First-principles data

crystal	space group	case	method	remark	result	lab value
SnTiBa₂O₆	Pmm2, orthorhombic	-	GGA-PBE	without LO-TO splitting	top optical phonon 648 cm⁻¹	-
PbCdSTe	R3m, rhombohedral	lattice parameters set to CdHgSTe values	GGA-PBE	-	hole mass (harmonic mean over directions) 0.726 m_e	-
ZnHg₄Se₅	R3m, rhombohedral	-	PET-MAD-S 1.6 (machine-learned potential)	-	lowest optical phonon at the zone centre (negative if imaginary) 18.24 cm⁻¹	-
ZrHf3Si4	Pm	-	GGA-PBEsol	-	density of states within about 0.4 eV of the Fermi level 0.276 states/eV per atom; energy relative to the Cmc21 order with 40% unlike pairs 0.092 meV/atom	-
AlInAsP	Pmm2, orthorhombic	-	GGA-PBEsol	-	volume 24.0 Å³ per atom	-
YGaN2	P3m1	-	GGA-PBEsol	without LO-TO splitting	top optical phonon 630 cm⁻¹	-
MoW₂Ta	P2/m, monoclinic	-	EAM (force field)	without LO-TO splitting	top optical phonon 243 cm⁻¹	-
AlYO₃	R3̄c, rhombohedral	-	GGA-PBEsol	doubtful	lowest optical phonon at the zone centre (negative if imaginary) 12.66 cm⁻¹	-
NbTa₅N₃	Cm, monoclinic	-	LDA	doubtful: it includes the strain energy of another functional's geometry	energy of formation -1.34 eV per atom	-
MgZn2S2Se	P3m1	at 1 GPa	GGA-PBE	-	change in volume -1.595 %	-
Sn₄SiGeP₈	Pm, monoclinic	-	PET-OMAD-S (machine-learned potential)	-	volume 24.8 Å³ per atom	-
Cs2AgYCl6	Fm-3m	+1% biaxial strain in the (001) plane	HSE06@PBE	-	calculated smallest direct gap 5.897 eV	-
Cu3PTe4	I-42m	-	MACE-MPA-0 (machine-learned potential)	-	elastic constant C44 18.81 GPa; Poisson's ratio (Hill average) 0.349; longitudinal speed of sound in a polycrystal 3.471 km/s; transverse speed of sound in a polycrystal 1.670 km/s; elastic Debye temperature 188.1 K	-
Ni₆ZrCaSi₄	P6/mmm, hexagonal	-	MACE-MPA-0 (machine-learned potential)	without LO-TO splitting	top optical phonon 392 cm⁻¹	-
Ti₂NaCSb	P4/mmm, tetragonal	-	GGA-PBE	-	density of states within about 0.2 eV of the Fermi level 0.816 states/eV per atom	-
BiSnCuNi	P3m1, trigonal	-	GGA-PBE	doubtful	mean Fermi velocity 7.727 10⁵ m/s	-
CrKS₂	R3̄m, rhombohedral	FM	GGA-PBE	-	volume 20.6 Å³ per atom	CrKS2 (R-3m): volume = 19.99 Å³/atom (diffraction)
ZrSSe	-	two-dimensional structure, +0.8% in-plane biaxial strain	WC	-	hole mass (harmonic mean over directions) 0.197 m_e; energy relative to the unstrained cell 1.046 meV/atom; mean in-plane stress, positive in tension 0.686 N/m	-
ZnMgSeTe	R3m, rhombohedral	-	GGA-PBEsol	-	lowest optical phonon at the zone centre (negative if imaginary) 37.28 cm⁻¹	-
WSSe	-	two-dimensional structure	GGA-PBE	doubtful	electron affinity 4.09 eV	-
Ge₃Sn₃N₈	P6̄, hexagonal	-	MACE-MPA-0 (machine-learned potential)	-	lowest optical phonon at the zone centre (negative if imaginary) -82.70 cm⁻¹	-
ZnMg₃O₄	P6̄m2, hexagonal	-	rigid-ion Morse (force field)	-	volume 11.2 Å³ per atom	-
GdErV2O8	I-4m2	-	GGA-PBE	-	lattice constant a 7.227 Å; lattice constant c 6.330 Å; density 5.568 g/cm³; mean distance to the nearest neighbour 1.823 Å	-
InTi₃N₄	Pm3̄m, cubic	-	LDA	-	volume 10.0 Å³ per atom	-
MoTiSe₄	P3̄m1, trigonal	-	rev-vdW-DF2	-	energy of formation -0.79 eV per atom	-
face-centered cubic Al	-	under 9 GPa pressure	LDA	-	density of states within about 0.2 eV of the Fermi level 0.358 states/eV per atom; mean Fermi velocity 14.73 10⁵ m/s	-
Ta₃Al₃N₈	Pm, monoclinic	under biaxial strain of +0.75% in the (001) plane	GGA-PBEsol	-	hole mass (harmonic mean over directions) 1.284 m_e; energy relative to the unstrained cell 0.924 meV/atom; mean in-plane stress, positive in tension 1.550 GPa	-
PbMn₂Sb₃O₈	Ama2, orthorhombic	-	PBE+U	-	lattice constant a 6.062 Å; lattice constant b 12.30 Å; lattice constant c 12.74 Å	-
InScY₂N₄	I4/mmm, tetragonal	-	WC	-	hole mass (harmonic mean over directions) 0.248 m_e	-
Al₄Ga₄P₃As₅	Pm, monoclinic	uniaxial [010] strain of -0.8%	r²SCAN	-	hole mass (harmonic mean over directions) 0.275 m_e	-
CdZnSeS	Pmm2	-	GW (G0W0 from PBE)	-	calculated band gap 1.62 eV	Cd0.5Zn0.5S0.5Se0.5 (wurtzite, P63mc): band gap = 2.45 eV (film, 300 K, optical transmission)
Si₅C₃Ge₂	Imm2, orthorhombic	-	r²SCAN	doubtful: it relaxed to a cell whose proportions differ from the given one's by over 8%	density of states within about 0.2 eV of the Fermi level 0.098 states/eV per atom	-